Calculated properties

- Cs₂ZrBrI₅ (#107): PBE (remark: doubtful) electron effective mass 1.30 mₑ
- Bi4S3Te3, sheet, +3% uniaxial strain in its plane, at right angles to a shortest lattice vector: LDA computed direct band gap 1.079 eV
- Ba₃RhTaO₇ (#107): PBEsol density 7.581 g/cm3, average nearest-neighbor distance 2.161 Å, cell length a 4.057 Å, c-axis length 21.50 Å, mean bond length between the Ta site and its 6 nearest neighbours 2.009 Å
- VO (#139), under 2 GPa: MACE-MPA-0 (machine-learned potential) volume 10.9 Å³ per atom [experimental value: VO (Fm-3m) at ambient pressure: volume 8.57 Å³/atom (diffraction)]
- WMoS₂Se₂ (#156), (0001) in-plane biaxial strain of +1%: CHGNet 0.3.0+D3(BJ) (machine-learned potential) total energy per atom referenced to zero strain 2.343 meV per atom, average in-plane stress (tensile positive) 2.001 GPa
- Cd₂HgTe₃ (#156), shear strain of +2.25% between the [11̄00] and [112̄0] directions: PBEsol (remark: doubtful: the gap is so narrow that the bands may be crossed or inverted) computed energy gap 0.02 eV
- Ti₂V₂S₇Se (#6): PBE+D3(BJ) volume 17.7 Å³ per atom
- MoSSe, 2D sheet: PBE in-plane ⟨Y2D⟩ 112.7 N/m
- NiCu₂Al (#216), under 3 GPa: PBEsol D(E) averaged from about 0.2 eV below to about 0.2 eV above EF 0.390 states/eV per atom, average electron speed at the Fermi level 8.242 10⁵ m/s
- K₃Sb₂Cl₉ (#150), +3% biaxial (0001) strain at constant perpendicular cell length: PBEsol electron effective mass 0.95 mₑ
- WSSe (P-3m1), +2.4% biaxial strain in the (0001) plane, other dimensions held: LDA (VWN) computed direct band gap 1.418 eV [experimental value: WSSe (alloy, P63/mmc): optical gap 1.77 eV (1 layer, micro-photoluminescence peak)]
- Zn₃SSeTe (#156): r2SCAN (remark: without LO-TO splitting) top zone-centre optical mode 326 cm⁻¹
- NaBiS₂ (#166), (0001) in-plane biaxial strain of -0.8%: PBE volume 24.2 Å³ per atom
- Fe₇Rh₄Ni₃ (#6): RPBE D(E) averaged from about 0.4 eV below to about 0.4 eV above EF 1.096 states/eV per atom, spin polarization around the Fermi energy -3.82 %, highest spin moment of any atom 2.631 μ_B
- FeOCl (#13), -0.5% axial strain in the [100] direction: rVV10 d_max from Cl to its first coordination shell 2.368 Å, average Poisson strain 0.178 %
- NiIn₂ (#225): r2SCAN D(E) averaged from about 0.2 eV below to about 0.2 eV above EF 0.427 states/eV per atom, average electron speed at the Fermi level 10.09 10⁵ m/s